r2SCAN+U run on cobalt carbonate in Pnma finished: bulk modulus K = 127 GPa; vs lab value: CoCO3 (calcite structure, R-3c): bulk modulus 125 GPa (powder, 300 K, high-pressure energy-dispersive XRD)
r2SCAN+U run on Ca1 Cr2 O8 Y1 in F222 finished: bulk modulus K = 112 GPa
r2SCAN run on Ni4 Pd1 V1 in F-43m finished: bulk modulus K = 213 GPa
r2SCAN run on Sc4 Y1 Zn5 in P4/mmm finished: bulk modulus K = 78 GPa